DFT results

rhombohedral ordered MgZr0.5Ti0.5O3 [#146] | r2SCAN meta-GGA | a: 5.174 Å | c-axis lattice parameter: 28.00 Å | ρ_calc: 4.354 g/cm3 | average nearest-neighbor distance: 1.968 Å | d_min(O–first shell): 1.878 Å | first-shell O bond distance (max.): 2.220 Å
trigonal In2Al4As5Sb [#156], -0.5% biaxial strain in the (0001) plane | HSE06 hybrid DFT | a: 4.139 Å | c-axis lattice parameter: 20.62 Å | ρ_calc: 4.528 g/cm3 | average nearest-neighbor distance: 2.504 Å | d_min(As–first shell): 2.456 Å | first-shell As bond distance (max.): 2.644 Å
trigonal Nb2ZrSeTe5 [#156], -1.2% biaxial strain in the (0001) plane | r2SCAN+D3(BJ) | a: 3.687 Å | c-axis lattice parameter: 20.29 Å | ρ_calc: 6.911 g/cm3 | average nearest-neighbor distance: 2.780 Å | d_min(Nb–first shell): 2.621 Å | first-shell Nb bond distance (max.): 2.815 Å
orthorhombic V2WO8 [#35], -0.5% biaxial strain in the (001) plane | r2SCAN meta-GGA | a: 3.674 Å | lattice constant b: 19.17 Å | c-axis lattice parameter: 4.001 Å | ρ_calc: 4.875 g/cm3 | average nearest-neighbor distance: 1.738 Å | d_min(V–first shell): 1.601 Å
rhombohedral HgAl4Sb4Te [#160] | DFT (PBEsol) | a: 4.397 Å | c-axis lattice parameter: 54.19 Å | ρ_calc: 5.069 g/cm3 | average nearest-neighbor distance: 2.671 Å
pyrochlore Lu2V2O7, at 2 GPa | r2SCAN meta-GGA | a: 9.889 Å | ρ_calc: 7.744 g/cm3 | average nearest-neighbor distance: 1.986 Å | d_min(O–first shell): 1.927 Å | first-shell O bond distance (max.): 2.141 Å | relative volume change: -0.902 % [measured: Lu2V2O7 (Fd-3m) at ambient pressure: a = 9.937 Å (powder XRD)]
orthorhombic FeCo3 [#59], at 7.5 GPa | DFT (PBEsol) | a: 3.902 Å | lattice constant b: 4.831 Å | c-axis lattice parameter: 8.418 Å | ρ_calc: 9.739 g/cm3 | average nearest-neighbor distance: 2.395 Å | d_min(Co–first shell): 2.394 Å
triclinic C23H25NO4 [#2] | r2SCAN+D3(BJ) | a: 9.486 Å | lattice constant b: 10.28 Å | c-axis lattice parameter: 11.01 Å | ρ_calc: 1.287 g/cm3 | average nearest-neighbor distance: 1.147 Å | d_min(H–first shell): 1.026 Å
Ga2Al3P5 [R3m] | r2SCAN meta-GGA | a: 3.864 Å | c-axis lattice parameter: 47.31 Å | ρ_calc: 3.056 g/cm3 | average nearest-neighbor distance: 2.365 Å
monoclinic Ti2W3Ni [#5] | r2SCAN meta-GGA | a: 5.247 Å | lattice constant b: 8.017 Å | c-axis lattice parameter: 5.054 Å | ρ_calc: 12.70 g/cm3 | average nearest-neighbor distance: 2.613 Å | conventional unit cell angle β: 119.7 °
MgZnGa2Al2O8 [Imm2], -0.5% biaxial strain in the (001) plane | HSE06 hybrid DFT | a: 5.738 Å | lattice constant b: 5.818 Å | c-axis lattice parameter: 8.281 Å | ρ_calc: 4.938 g/cm3 | average nearest-neighbor distance: 1.933 Å | d_min(Mg–first shell): 1.948 Å
tetragonal CaCoGe [#129], at 6 GPa | r2SCAN meta-GGA | a: 3.966 Å | c-axis lattice parameter: 6.602 Å | ρ_calc: 5.491 g/cm3 | average nearest-neighbor distance: 2.543 Å | shortest distance between cobalt and a neighbouring atom: 2.351 Å
LiNbO3-type MgTiO3 [R3c], -1% biaxial strain in the (0001) plane | HSE06 hybrid DFT | a: 5.009 Å | c-axis lattice parameter: 13.79 Å | ρ_calc: 3.994 g/cm3 | average nearest-neighbor distance: 1.875 Å | d_min(O–first shell): 1.836 Å | first-shell O bond distance (max.): 2.127 Å [measured: MgTiO3 (LiNbO3-type, R3c): a = 5.077, c = 13.716 Å (quenched from 21 GPa and 1600 °C, measured at ambient pressure, powder X-ray diffraction); unstrained MgTiO3 (rhombohedral, R-3): density = 3.84 g/cm³]
orthorhombic BaBF5 [#31], +0.5% biaxial strain in the (001) plane | HSE06 hybrid DFT | a: 5.032 Å | lattice constant b: 8.634 Å | c-axis lattice parameter: 4.500 Å | ρ_calc: 4.130 g/cm3 | average nearest-neighbor distance: 1.768 Å | d_min(B–first shell): 1.376 Å
triclinic Si6CSn4Ge [#1], -0.5% biaxial strain in the (010) plane | r2SCAN meta-GGA | a: 5.606 Å | lattice constant b: 6.897 Å | c-axis lattice parameter: 7.979 Å | ρ_calc: 4.514 g/cm3 | average nearest-neighbor distance: 2.275 Å | d_min(Sn–first shell): 2.518 Å
tetragonal Li2CN2 [#139] | DFT (PBEsol) | a: 3.661 Å | c-axis lattice parameter: 8.696 Å | ρ_calc: 1.536 g/cm3 | average nearest-neighbor distance: 1.564 Å [measured: a = 3.687, c = 8.668 Å (X-ray diffraction), density = 1.51 g/cm³ (tetragonal)]